First-principles data

Q: What does r2SCAN+rVV10 give for NbMo2C2 (R-3m)?
A: The atomic volume is 11.9 A^3/atom.

Task: estimate the SevenNet-0 (machine-learned potential) result for Na4CuI5 (R-3m).
Answer: atomic volume 31.5 A^3/atom

Task: estimate the PET-OMat-S (machine-learned potential) result for CaVNO₂ (I4/mcm).
Answer: atomic volume 11.1 A^3/atom

Task: estimate the DFT-r2SCAN result for PdAuIn (I4mm) (-2.25% uniaxial strain along [001]).
Answer: atomic volume 17.7 A^3/atom

Task: estimate the rev-vdW-DF2 result for europium(III) oxybromide (P4/nmm) (uniaxial strain ∥ [001]: +1.6%).
Answer: atomic volume 20.5 A^3/atom
When unstrained EuOBr (P4/nmm) is measured, the volume is 20.57 Å³/atom (diffraction).

Q: What does DFT-HSE06 give for La2CuN3 (Immm) (+1.2% biaxial strain in the (100) plane)?
A: The atomic volume is 15.1 A^3/atom.

Q: What does MACE-MPA-0 (machine-learned potential) give for IrCr₂PO₈ (Cmmm)?
A: The atomic volume is 9.8 A^3/atom.

Task: estimate the MACE-MPA-0+D3(BJ) (machine-learned potential) result for selenious anhydride (Fm-3m).
Answer: atomic volume 11.3 A^3/atom
As measured, SeO2 (P42/mbc) has a volume of 14.58 Å³/atom (139 K, diffraction).

Q: What does DFT-PBEsol give for In2Ga5P7 (R3m)?
A: The atomic volume is 21.6 A^3/atom.

Q: What does HSE06+D3 give for VNO2F6 (Cmmm) (at 2 GPa)?
A: The atomic volume is 11.9 A^3/atom.

Task: estimate the DFT (LDA) result for TaMoCo₅Ni (P4/mmm) (remark: doubtful).
Answer: atomic volume 11.1 A^3/atom

Task: estimate the DFT-PBEsol result for VZrCN (P4mm).
Answer: atomic volume 10.6 A^3/atom

Task: estimate the DFT-r2SCAN result for V3Nb3Ge2Si (P-62m) (spins alternating (0001) planes).
Answer: atomic volume 15.2 A^3/atom

Task: estimate the DFT-HSE06 result for Sr2PbS3 (Immm).
Answer: atomic volume 27.2 A^3/atom

Task: estimate the WC result for K₂In (P6/mmm).
Answer: atomic volume 39.0 A^3/atom

Q: What does SOGGA give for Cr₄Al₁₁ (P-1) (pressure: 12 GPa) (remark: doubtful: the cells may differ in a second way, such as a distortion that only some of them made, so their differences needn't come from the stated change)?
A: The atomic volume is 13.1 A^3/atom.

Q: What does rVV10 give for alpha-perfluoromethane (C2/c) (pressure: 3 GPa)?
A: The atomic volume is 10.6 A^3/atom.
When CF4 (C2/c) at ambient pressure is measured, the volume is 13.32 Å³/atom (diffraction).

Q: What does DFT-r2SCAN give for Ba₂Lu₂S₅ (Ima2)?
A: The atomic volume is 29.5 A^3/atom.

Q: What does EAM (force field) give for Ta₅MoCo₄ (P4/mmm)?
A: The atomic volume is 14.8 A^3/atom.

Task: estimate the optB88-vdW result for ZnSnO₂ (Imma).
Answer: atomic volume 17.7 A^3/atom

Task: estimate the DFT (LDA) result for Mn₂PtPdNi₂ (P4/mmm) (pressure: 6 GPa).
Answer: atomic volume 12.0 A^3/atom

Task: estimate the mBEEF result for Ca₂CdO₃ (P-3m1).
Answer: atomic volume 14.0 A^3/atom

Q: What does rev-vdW-DF2 give for TiOI2 (R3m)?
A: The atomic volume is 21.9 A^3/atom.

Task: estimate the DFT-PBEsol result for Cd₂SnPbP₃As (P1).
Answer: atomic volume 26.5 A^3/atom

Q: What does SCAN+rVV10 give for Mg2PbZnS4 (P3m1)?
A: The atomic volume is 24.0 A^3/atom.

Q: What does DFT-r2SCAN give for CrRhPd₆ (P4/mmm) (remark: doubtful)?
A: The atomic volume is 14.7 A^3/atom.

Task: estimate the Stillinger-Weber (force field) result for ordered CdSe₀.₂Te₀.₈ (I-4m2).
Answer: atomic volume 32.7 A^3/atom

Q: What does DFT-PBEsol give for Mo5Al2C2N (R-3m) (at 5 GPa)?
A: The atomic volume is 12.2 A^3/atom.

Task: estimate the SevenNet-0+D3(BJ) (machine-learned potential) result for In₃Al₂Sb₃As₂ (Cm) (pressure: 2 GPa).
Answer: atomic volume 28.6 A^3/atom

Q: What does DFT-PBEsol give for VCrPt₆ (P4/mmm) ((001)-plane biaxial strain: +0.75%)?
A: The atomic volume is 14.6 A^3/atom.

Task: estimate the rev-vdW-DF2 result for ZrPtS₄ (P2/m) ((100)-plane biaxial strain: -1%).
Answer: atomic volume 20.1 A^3/atom

Q: What does DFT-PBEsol give for Bi₃As₅Te₆ (Pm) ((001)-plane biaxial strain: +2%)?
A: The atomic volume is 28.7 A^3/atom.